[HSE06] inverse perovskite Ba₃GeO (Pnma): computed minimum direct band gap = 0.58 eV [experiment: optical gap = 0.58 eV (at an unstated temperature, by diffuse reflectance, on a polycrystal)]
[r2SCAN+rVV10] Pb2Bi2O4Se (I4/mmm): volume per atom = 19.0 A^3/atom
[an estimate of Ce³⁺'s light (r2SCAN+U ΔSCF and a learned potential's force constants)] Ca₃PI₃ (I4₁32): estimated Stokes shift for trivalent cerium = 0.17 eV, estimated PL linewidth of each Ce(III) doublet component at T = 300 K = 160 meV
[r2SCAN] LuIr₄B₄ (I4₁/acd): formation energy per atom = -0.51 eV atom⁻¹